Simulation summary

C2Ca3SeSi (#65)
functional: optB86b-vdW
remark: doubtful
hole effective mass (harmonic mean over directions): 0.755 m_0

Al6Fe3HfTi2 (#44)
functional: DFT (PBEsol)
remark: without LO-TO splitting
highest Γ-point phonon frequency: 421 cm-1

CdMg3S2Te2 (#6), (001)-plane biaxial strain: +1.5%, cell clamped out of plane
functional: DFT (PBEsol)
remark: doubtful
relative permittivity εr (electronic contribution, averaged over directions): 5.604
polarization-averaged long-wavelength refractive index: 2.367

La2OSe2 (#72)
functional: r2SCAN meta-GGA
average volume per atom: 24.5 A^3/atom

gallium(II) sulfide (GaS) (#58)
functional: HLE17
calculated bandgap: 2.61 eV
observed: GaS (P63/mmc): band gap = 2.55 eV (derivative of transmittance and reflectance spectra)

CuGaPt2 (#123)
functional: HSE06 hybrid DFT
remark: without LO-TO splitting
highest Γ-point phonon frequency: 214 cm-1

Mg2O4Zr (#12)
functional: DFT (PBEsol)
ΘD (elastic): 563.5 K

Ag2In (Immm)
functional: PBEsol+D3(BJ)
calculated bandgap: 0.00 eV